First-principles data

compound, space group, case, functional, remark, result, measured
Sn2GeSi11, P1, "As substituting for Sn (next to 2 Si and 2 Sn), 1 in 4", DFT-PBEsol, -, density of states within about 0.4 eV of the Fermi level 0.184 states/eV per atom, -
cubic ScPtPdIn, #216, "(110) slab, 6.9 Å thick layer", DFT-r2SCAN, -, density of states within about 0.2 eV of the Fermi level 0.521 states/eV per atom, -
rhombohedral FeCo3N, #166, -, DFT-HSE06, -, magnetic moment 1.62 μB per atom, -
Ni5SnGe, P4/mmm, "Sb substituting for Ge, 1 in 4", r²SCAN+SOC, -, substitution energy 0.73 eV, -
orthorhombic Y2CuO4, #64, -, r²SCAN+SOC, -, density of states within about 0.4 eV of the Fermi level 0.135 states/eV per atom, -
rhombohedral NaLaTi2O6, #146, "neutral Ti antisite on the La site, vs. pure elements, 40 atoms/cell", vdW-DF-cx, doubtful: it includes the strain energy of another functional's geometry, formation energy 3.52 eV, -
orthorhombic AgInTe2, #33, "Zn substitutional on In, 1 of 8 replaced", DFT-HSE06, -, calculated widest gap near the Fermi level 1.044 eV; calculated gap between filled and empty levels 0.000 eV, undoped AgInTe2 (I-42d): band gap 1.03 eV
hexagonal Au7Cu2, #189, -, DFT-PBEsol, doubtful, density of states within about 0.4 eV of the Fermi level 0.317 states/eV per atom, -
cubic HfRu3C, #221, "neutral Hf antisite on the Ru site, vs. pure elements, 40 atoms/cell", DFT-HSE06, doubtful: it includes the strain energy of another functional's geometry, formation energy 1.45 eV, -
monoclinic MoVS4, #8, "two-dimensional (2D) nanosheet, 2-layer", SCAN+rVV10, -, cleavage energy 0.38 J/m², -
orthorhombic CsHg2InSe4, #23, "S substitutional on Se, 1 of 16 replaced", DD-r²SCANH, -, calculated widest gap near the Fermi level 3.143 eV; calculated gap between filled and empty levels 3.143 eV, -
Ag2In2Se3Te, C2, "Ga substituting for In, 1 in 8", PBE0+SOC, -, calculated widest gap near the Fermi level 1.542 eV; calculated gap between filled and empty levels 1.542 eV, -
tetragonal SrLa2AlO, #123, "neutral vacancy on the La sublattice, vs. pure elements, 30 atoms/cell", r²SCAN+D3(BJ)-ATM, -, formation energy 1.15 eV, -
tetragonal TmAu2, #139, -, DFT-PBEsol, -, magnetic moment 0.48 μB per atom, -
orthorhombic Li4TeSeO8, #17, -, SCAN, -, volume 10.2 Å³ per atom, -
monoclinic Au5In9Sn, #8, "Zn substitutional on Au (site 1 of 5), 1 of 15 replaced", DFT-PBEsol, -, substitution energy 0.86 eV, -
orthorhombic Nb3Co2RuSi3, #38, -, optB88-vdW, doubtful: it includes the strain energy of another functional's geometry, energy of mixing from NbRuSi and NbCoSi in the P-62m structure 5.211 meV/atom, -
tetragonal Mg2ZrRh, #99, "(110) slab, 4.6 Å thick layer", DFT-PBEsol, -, surface energy 1.23 J/m², -
monoclinic Pb4SnS5, #12, -, DFT-r2SCAN, -, shortest distance between two atoms 2.928 Å, -
Sr2PdCuAs2, P-6m2, "(11-20) surface, 4.2 Å film", HSEsol, -, work function 3.78 eV, -
SrCaAg3, Cmcm, "(010) surface, 13.9 Å film", PBEsol+D3(BJ), doubtful: it includes the strain energy of another functional's geometry, surface energy 0.86 J/m², -
rhombohedral Ti3VTe8, #166, "neutral vacancy on the Ti sublattice, vs. pure elements, 24 atoms/cell", PET-OMat-S (machine-learned potential), doubtful: it includes the strain energy of another functional's geometry, formation energy 3.38 eV, -
Al6As5Sb, R3, "neutral As vacancy (site 3 of 3), 48-atom cell, from the pure elements", DFT-r2SCAN, -, formation energy 4.30 eV, -
monoclinic In2Si2O7, #12, "Li substitutional on Si, 1 of 6 replaced", DFT-r2SCAN, -, net spin moment of the cell 3 μB; largest spin moment on one atom 0.736 μB, -
tetragonal GeS2, #137, "Cd substitutional on Ge, 1 of 8 replaced", MACE-MPA-0+D3(BJ) (machine-learned potential), -, substitution energy 1.53 eV, -
trigonal AgAuCuSn, #156, "(11-20) slab, 4.2 Å thick layer", DFT-PBEsol, -, surface energy 0.85 J/m², -
beta-SrCN2, R-3m, "(11-20) surface, 7.9 Å film", DFT-HSE06, -, mean distance to the nearest neighbour 1.547 Å; distance between the film's outermost nuclei 5.807 Å; shortest distance between two atoms 1.224 Å, -
monoclinic Tc2P3, #12, "(100) slab, 5.1 Å thick layer", DFT-PBEsol, -, surface energy 1.21 J/m², -
orthorhombic Nb2W2Mo, #42, "(110) slab, 6.5 Å thick layer", r²SCAN+SOC, -, calculated band gap 0.00 eV, -
Y2Al3Si2, C2/m, "(001) surface, 12.9 Å film", mBEEF, -, density of states within about 0.2 eV of the Fermi level 0.359 states/eV per atom, -
ZrGaAl2, I4/mmm, "Zn substituting for Ga, 1 in 9", DFT-HSE06, doubtful, substitution energy 0.79 eV, -
tetragonal YSc2ZrSb2, #107, "(100) slab, 8.3 Å thick layer", SCAN+rVV10, doubtful: it includes the strain energy of another functional's geometry, surface energy 1.36 J/m², -